First-principles data

| Compound | Space group | System | measured | Theory | Theoretical lowest direct bandgap [eV] |
|---|---|---|---|---|---|
| SiO2 (silicon dioxide) | P3_121, #152 | - | SiO2 (P42/mnm): optical gap 8.75 eV (single crystal, 290 K, optical absorption threshold) | GW (G0W0 from PBE) | 9.346 |
| PbAl2ZrO6 (lead aluminum zirconium oxide) | I-42m, #121 | pressurized to 5 GPa | - | PBEsol | 2.807 |
| InSc2AlN4 (indium scandium aluminum nitride) | P-4m2, #115 | - | - | r2SCAN0 | 3.945 |
| K2TaNbO6 (potassium tantalum niobium oxide) | Fm-3m, #225 | pressurized to 5 GPa | - | HSE06@PBE | 3.759 |
| CdZnIn4O8 (cadmium zinc indium oxide) | F-43m, #216 | - | - | HSE06@PBE | 2.462 |
| HfZrO4 | Pc | - | - | HSE06@PBE | 6.197 |
| Al3 N1 P2 | P3m1, #156 | +3% (0001) biaxial strain | - | GW (G0W0 from PBEsol) | 0.974 |
| Ge3 N8 Sn3 | P-6, #174 | - | - | LDA | 0.567 |
| PbMgS2 (lead magnesium sulfide) | R-3m, #166 | - | - | r2SCAN0 | 2.919 |
| Be3MgO4 | I-42m | -0.5% biaxial strain in the (100) plane | - | PBE0 | 8.488 |
| Pb2ZrSnO6 (lead zirconium tin oxide) | Pmm2, #25 | +0.5% (001) biaxial strain | - | optB88-vdW | 2.222 |
| RbKS3 (rubidium potassium sulfide) | Cmc2_1, #36 | ε_[001] = -1.5%, uniaxial | - | HSE06@PBE | 2.470 |